Calculations on a (11-20)-oriented surface of ordered In0.6Al0.4As0.8Sb0.2 (R3m, rhombohedral) (d_slab = 4.3 Å) with PBE+D3 (remark: doubtful: it includes the strain energy of another functional's geometry) yield a surface energy of 0.54 J/m².
With GGA-PBE, we obtain for bcc In (remark: doubtful) a density of states within about 0.4 eV of the Fermi level of 0.561 states/eV per atom.
Calculations on GaAl5P6 (C222, orthorhombic) with GGA-PBE yield a lattice constant a of 5.506 Å, a lattice constant b of 16.52 Å and a lattice constant c of 5.506 Å.
With MACE-MPA-0+D3(BJ) (machine-learned potential), we obtain for Sb2SSeI2 (Pmc21, orthorhombic) (remark: without LO-TO splitting) a highest zone-center phonon frequency of 285 cm⁻¹.
With GGA-PBE, we obtain for a (001)-oriented surface of PdSn4 (Ccce, orthorhombic) (d_slab = 9.8 Å) a surface energy of 0.62 J/m².
Calculations on the (11-20) surface of Hg3Zn2Se2Te3 (R3m) (6.7 Å film) with MACE-MPA-0 (machine-learned potential) yield a surface energy of 0.11 J/m².
Calculations on Ge7C (P-43m) with DFT-LDA yield a Vickers hardness (empirical estimate) of 9.175 GPa, a longitudinal speed of sound in a polycrystal of 5.445 km/s, a transverse speed of sound in a polycrystal of 3.257 km/s and an elastic Debye temperature of 403.1 K.
With GGA-PBEsol, we obtain for the (001) surface of HfZrO4 (P21) (15.9 Å film) an electron affinity of 0.96 eV.
Calculations on a neutral Ge-on-Si antisite (site 2 of 3) in Ge5Si3 (P1) (32-atom cell, Si-rich) with PET-MAD-S 1.6 (machine-learned potential) yield a formation energy of 0.01 eV.
Calculations on a (110)-oriented surface of ordered Sn0.5Si0.5O2 (C2221, orthorhombic) (d_slab = 10.2 Å) with HSE06@PBE yield a calculated band gap of 4.34 eV.
With PET-MAD-S 1.6+D3(BJ) (machine-learned potential), we obtain for ordered Hg0.5Cd0.5S0.5Te0.5 (R3m, rhombohedral) a volume of 29.8 Å³ per atom.
With PET-OMat-S (machine-learned potential), we obtain for ordered Ta0.25Nb0.75P (Cm, monoclinic) a bulk modulus of 189 GPa.
Calculations on a sheet of alpha-GeSe (Pnma) (1 layer) with DFT-LDA yield an ionization potential of 4.79 eV. In the lab, GeSe (orthorhombic (GeS-type, Pnma)) shows an ionisation energy of 5.47 eV (photoemission).
Calculations on neutral Se on the Te site in a sheet of Bi2Se2Te (35-atom supercell) with revPBE+D3(BJ) yield an ionization potential of 5.88 eV.
Calculations on neutral Ti on the Zr site in ZrTiNO (R3m, rhombohedral) (vs. pure elements, 28 atoms/cell) with DFT-LDA (remark: doubtful: it includes the strain energy of another functional's geometry) yield a formation energy of 0.36 eV.
With GW (G0W0 from PBEsol), we obtain for Cs2PdPt2S4 (C2/m) a calculated band gap of 2.12 eV.